r²SCAN predicts that Dy3Sc2S7(31-1) surface (No. 12) has an E_surf of 0.67 J m⁻². r²SCAN gives MgCr2Se4(311) surface (No. 227) an E_surf of 0.79 J m⁻². GGA-PBEsol predicts that sodalite-type Ca4Al6O12Te (temperature: 300) has a proportion of heat-carrying phonon scattering caused by 4-phonon interactions at 300 K (Peierls-Boltzmann equation, DFT-PBEsol) of 18.1 % and a MFP above which phonons contribute half of κL at 300 K from the Boltzmann transport equation with PBEsol of 4.8 nm. r2SCANh predicts that Cu2SiSe3 (No. 9) has a high-frequency dielectric constant of 8.55, a lowest zone-centre optical mode frequency of 53 cm^-1 and a highest optical phonon frequency for q → 0 including the nonanalytic term of 462 cm^-1. r²SCAN gives the (001) surface of HfPtAu (P4/nmm) an E_surf of 1.75 J m⁻². a photodiode's simulation (drift-diffusion, with HSE06's gap and AMSET on r2SCAN's bands) predicts that LuScN2 (R-3m) has a QE at 355 nm of 100 %. r2SCAN+rVV10 predicts that the (112) surface of Th2Hg (I4/mcm) has an E_surf of 1.33 J m⁻². r2SCAN+U predicts that Ag2CuTiO4 (No. 10) has a MFP above which phonons contribute half of κL at 300 K from the Boltzmann transport equation with r²SCAN+U of 15.3 nm and a four-phonon scattering fraction for heat-carrying modes at 300 K from the Boltzmann transport equation with r2SCAN+U of 20.0 %. r²SCAN predicts that VCo4Zn3 (No. 123) has a crystal density of 8.55 g/cc, a formation energy ΔEcp relative to the most competing phases of 69 meV atom⁻¹, an E_coh of 3.54 eV/atom and a density of states at the Fermi energy of 0.37 per eV per atom. HSE predicts that InGaAsP (No. 24) has a computed Eg^dir of 1.41 eV. Measurements on PdSn4 (Ccce) find a volume of 23.55 Å³/atom (diffraction). optB86b-vdW predicts that PdSn4 (Ccce) has an average volume per atom of 24.2 A^3/atom. Boltzmann equation in r2SCAN+rVV10 gives Ca2MnAs2 (No. 72) a wave-like tunneling fraction of the lattice thermal conductivity at 300 K from the Boltzmann transport equation with r2SCAN of 4.77 % and an average relative linewidth ⟨Γ/ω⟩ at 300 K from the r2SCAN phonon Boltzmann equation of 1.47 %.